We ran DFT-r2SCAN on LiMg$_2$Si (space group Fm-3m, no. 225) and found that its average volume per atom is 17.8 Å^3/atom.

We ran DFT-r2SCAN on LaThBiN (space group P4/nmm) and found that its average volume per atom is 26.7 Å^3/atom.

We ran optB86b-vdW on TlPb2O2Cl3 (space group C2/m) and found that its average volume per atom is 22.8 Å^3/atom.

We ran DFT-r2SCAN on KTh$_3$As$_4$ (space group R-3m, no. 166) and found that its average volume per atom is 29.8 Å^3/atom.

We ran DFT-r2SCAN on Li$_7$AlTa$_2$O$_{10}$ (space group C2, no. 5) and found that its average volume per atom is 9.0 Å^3/atom.

When LuPaO4 (space group I41/amd) is calculated with DFT-r2SCAN, the average volume per atom is 12.5 Å^3/atom.

When SrAg$_2$Cl$_4$ (space group I422, no. 97) is calculated with DFT-r2SCAN, the average volume per atom is 24.7 Å^3/atom.

When AuCd-type MoIr is calculated with DFT-PBE, the average volume per atom is 15.0 Å^3/atom. In experiments on it, the volume is 14.64 Å³/atom (diffraction).

We ran DFT-PBE on Ca$_2$IrIn (space group Fm-3m, no. 225) and found that its average volume per atom is 23.4 Å^3/atom.

When RbYO$_2$ (space group P6$_3$/mmc, no. 194) is calculated with DFT-r2SCAN, the average volume per atom is 17.1 Å^3/atom.

When PON (phosphorus oxynitride) (space group P3$_2$, no. 145) is calculated with DFT-r2SCAN, the average volume per atom is 11.2 Å^3/atom.

We ran DFT-r2SCAN on TiNiAl$_5$ (space group P4/mmm, no. 123) and found that its average volume per atom is 15.2 Å^3/atom.